tantalum vanadium boride (TaVB2) [#166] by GGA-PBE => density of states N(E) averaged over approximately E_F ± 0.2 eV 0.250 states/eV per atom, mean magnitude of the group velocity on the Fermi surface 4.540 10⁵ m/s
ZrSiO4 [I41/amd], -1.5% biaxial strain in the (100) plane by GGA-PBE => m_h* (harmonic average over directions) 2.258 m_e, total energy per atom referenced to zero strain 8.266 meV per atom, mean in-plane stress σ_∥ (positive = tensile) -7.991 GPa
sodium magnesium arsenide (NaMgAs) [#129], -2.4% biaxial strain in the (001) plane by GGA-PBE => lowest zone-center optical phonon frequency (negative if imaginary) 95.09 cm⁻¹
trimolybdenum phosphide [#121], -2.25% uniaxial strain along [001], other dimensions held by GGA-PBEsol => density of states N(E) averaged over approximately E_F ± 0.4 eV 0.669 states/eV per atom, total energy per atom referenced to zero strain 10.75 meV per atom, tension-positive uniaxial stress -11.01 GPa
Sr2CoTeO6 [#87] by r²SCAN (remark: doubtful: it includes the strain energy of another functional's geometry) => enthalpy of formation -2.1 eV per atom
ordered InSe0.75S0.25 [#156] by PBE+D3(BJ) => enthalpy of formation -0.5 eV per atom
LuInSi2O7 [#5] by MACE-MPA-0 (machine-learned potential) => shear modulus (VRH average) 65.25 GPa, Young's modulus E in the Hill approximation 170.5 GPa, Voigt-Reuss-Hill Poisson ratio ν_VRH 0.306, polycrystalline longitudinal elastic wave velocity v_l 6.523 km s⁻¹, transverse wave speed c_T in a polycrystalline solid 3.446 km s⁻¹, Debye temperature from elastic constants 493.1 K
Ti3VC2N2 [Cm] by GFN1-xTB (tight binding) (remark: without LO-TO splitting) => highest Γ-point phonon frequency 614 cm⁻¹
TaNb3C2N2 [Cm], +2% uniaxial strain along [010] by GGA-PBE => density of states N(E) averaged over approximately E_F ± 0.2 eV 0.421 states/eV per atom
Fe2CoNi [P-6m2] by MEAM (force field) => mean atomic volume 11 Å3/atom
vanadium cobalt nickel silicide (VCo2NiSi2) [#31] by GGA-PBE => mean atomic volume 12 Å3/atom
ordered Ba0.5Ca0.5TiO3 [#121] by DFT-LDA (remark: without LO-TO splitting) => highest Γ-point phonon frequency 799 cm⁻¹
Hf3SiO8 [#71], +1.6% uniaxial strain along [010] by GGA-PBE => mean atomic volume 12 Å3/atom
In4N3As [#25], at 20 GPa by GGA-PBEsol => mean atomic volume 16 Å3/atom
Cu4ICl3 [P-43m] by GGA-PBEsol => effective mass of electrons 0.19 m_e
SrAu4CTe [#160] by PET-MAD-S 1.6 (machine-learned potential) => mean atomic volume 22 Å3/atom
FeB-type titanium monoboride, +3.38% shear strain between [001] and [010] by r²SCAN => density of states N(E) averaged over approximately E_F ± 0.2 eV 0.451 states/eV per atom
HfTa2NbO8 [Imm2] by r²SCAN => longest Ta bond length in the first coordination shell 2.104 angstrom
barium gold indium chloride (Ba2AuInCl8) [#99] by GGA-PBE => density of states N(E) averaged over approximately E_F ± 0.4 eV 0.118 states/eV per atom
ordered BaZr0.5Ti0.5O3 [#123], at 16 GPa by DFT-LDA => computed band gap 2.0 eV; vs experimental value: BaZr0.5Ti0.5O3 (alloy, Pm-3m) at ambient pressure: band gap 3.3 eV (diffuse reflectance)
Al3PAsSb [#156] by DFT-LDA => computed min. direct gap 0.699 eV
ScPS4 [I-4] by GGA-PBE => mean atomic volume 26 Å3/atom
lead iron niobium oxide (Pb2FeNbO6) [#25], spins alternating (100) planes by HSEsol => net magnetization 0.0 μB per atom
ordered WS1.5Se0.5, nanosheet, -1.5% uniaxial strain along a shortest lattice vector by PET-OMat-S (machine-learned potential) => total energy per atom referenced to zero strain 2.683 meV per atom, in-plane uniaxial stress (+ tensile, − compressive) -1.949 N/m